First-principles data

Experimentally, NiTe2 (P-3m1) has a density of 7.575 g/cm³ (hexagonal, 300 K). Within r2SCAN+rVV10, melonite (NiTe₂) is found to have a density of 7.68 g/cc, an energy above the convex hull of competing phases of -22 meV/atom, a cohesive energy of 3.55 eV per atom and a DOS at EF of 0.52 per eV per atom. B₂Te₃ [Cc, No. 9] (no spin) was studied in r2SCAN+rVV10, where its E_f equals 0.3 eV per atom. The (10-10) facet of AlPd₆ [R-3m, No. 166] was studied in r2SCAN+rVV10, where its vacuum work function equals 5.0 eV. Within the study of doping limits (r2SCAN, against HSE06's band edges), hexagonal perovskite Nb₄Ba₅O₁₅ is found to have a CBM energy minus n-type Fermi-level pinning energy of -0.06 eV, a p-type doping limit above the VBM of 1.41 eV and a doping limit (lesser of n-type and p-type) of -0.06 eV. Within r2SCAN meta-GGA, MgFe2PdO6 [R3] is found to have a site magnetic moment (max.) of 3.79 μB, a saturation magnetisation μ_0M_s of 0.00 T and an E(lowest non-FM order) − E(FM) of -40 meV per magnetic atom. Within HSE06 with spin-orbit coupling, GaZnAgSe₃ [Cm, No. 8] is found to have an Eg,dir − Eg (HSE06+SOC) of 0.01 eV and a HSE06 band gap reduction due to spin-orbit coupling of 0.00 eV. Within r2SCAN meta-GGA, TlSe-type InTlS₂ is found to have a density of 6.09 g/cc, an energy above the convex hull of competing phases of 18 meV/atom and a cohesive energy of 3.28 eV per atom. Ti2Al3C4 [P63/mmc] was studied in r2SCAN meta-GGA, where its calculated energy band gap equals 0.0 eV. The (112) facet of Mo₇Ti [P4/mmm, No. 123] was studied in r2SCAN meta-GGA, where its surface energy equals 3.0 J/m2. In5Se8 [F-43m] was studied in r2SCAN+rVV10, where its cell volume per atom equals 27 A^3/atom. InPb₆Te₈ [R-3, No. 148] was studied in r2SCAN+rVV10, where its E_f equals -0.3 eV per atom. The (1-11) facet of RhCr₁₂Ba₁₇S₃₆ [P1, No. 1] was studied in r2SCAN meta-GGA (remark: perhaps lowered by a distortion), where its surface energy equals 0.6 J/m2. As measured, Ti2Sm2O7 (Fd-3m) has a band gap of 3.5 eV. Within HSE06 hybrid DFT, pyrochlore Ti₂Sm₂O₇ (remark: 4f levels left out) is found to have a calculated energy band gap of 4.5 eV. Within r2SCAN meta-GGA, Al₄Ce [I4/mmm, No. 139] is found to have a shear modulus μ of 30 GPa and an E of 80 GPa. Within r2SCAN meta-GGA, Zr₄SiC₂ [P6₃/mmc, No. 194] is found to have a net magnetic moment μ of 0.0 μB/atom. Within r2SCAN+rVV10, the (101) facet of RhScGe [Pnma, No. 62] is found to have a surface energy of 1.7 J/m2. Within r2SCAN meta-GGA, Sc₂SrO₄ [Cmcm, No. 63] is found to have a cell volume per atom of 13 A^3/atom. When ZrO2 (monoclinic, P21/c) is measured, the smallest direct gap is 5.3 eV (electron energy loss spectroscopy) and the density is 5.7 g/cm³ (given as specific gravity). When ZrO2 (phase not stated) is measured, the band gap is 5.8 eV (indirect). ZrO₂ [Pca2₁, No. 29] was studied in HSEsol, where its calculated smallest direct gap equals 5.68 eV, its calculated Eg (with SOC) equals 5.51 eV, its density equals 6.17 g/cc and its energy above the convex hull of competing phases equals 16 meV/atom. BaCd3Ga [I4mm] was studied in r2SCAN+rVV10, where its density equals 6.91 g/cc, its energy above the convex hull of competing phases equals 13 meV/atom, its cohesive energy equals 2.21 eV per atom and its DOS at EF equals 0.48 per eV per atom. The (201) facet of Ni₃CuO₄ [Cmmm, No. 65] was studied in r2SCAN+U+rVV10, where its surface energy equals 1.4 J/m2. Mo₂MgO₄ [Fd-3m, No. 227] was studied in harmonic phonons (r2SCAN+U, with PBEsol+U's Born charges), where its softest zone-centre optic mode frequency (r²SCAN+U, negative when imaginary) equals 128 cm^-1, its ω_max(Γ) (r2SCAN+U, no LO-TO splitting) equals 617 cm^-1, its min ωph(q) over cell-doubling q (r2SCAN+U, < 0 if imaginary) equals 83 cm^-1, its r2SCAN+U most negative phonon frequency (0 if no imaginary modes) equals 0 cm^-1, its upper limit of the r²SCAN+U phonon spectrum equals 657 cm^-1 and its average vibrational frequency from r2SCAN with a Hubbard U correction equals 370 cm^-1. Within RPA, on RPBE's structures, the (111) surface of LaGeBi [Cmcm] is found to have a CO adsorption energy (RPA) of -0.39 eV. When PdTe (P63/mmc) is measured, the cohesive energy is 626 kJ/mol (heats of formation). When PdTe (kotulskite, nickeline type, P63/mmc) is measured, the density is 9.18 g/cm³. Within r2SCAN meta-GGA, PdTe [P42/m] is found to have a density of 7.94 g/cc, an energy above the convex hull of competing phases of 53 meV/atom, a cohesive energy of 3.51 eV per atom and a DOS at EF of 0.13 per eV per atom. A neutral Te vacancy in Zn3Al2Te6 [R3] (Te-rich) was studied in r2SCAN+rVV10, where its defect formation energy equals 2.5 eV.